Calculated properties

Q: What does r2SCAN meta-GGA give for ordered InTe0.5S0.5 (Fmmm)?
A: The volume per atom is 30.2 Å3/atom.

Task: estimate the CHGNet 0.3.0 (machine-learned potential) result for ordered Mg0.5Zn0.5O (R-3m) (-3% uniaxial strain along [0001]).
Answer: volume per atom 9.8 Å3/atom

Task: estimate the DFT-LDA result for 4H-germanium (P6_3/mmc).
Answer: volume per atom 21.8 Å3/atom
As measured, Ge (Fd-3m) has a volume of 22.64 Å³/atom (298 K, diffraction).

Task: estimate the EAM (force field) result for TaW (Cmmm) (+2.4% biaxial strain in the (001) plane).
Answer: volume per atom 17.2 Å3/atom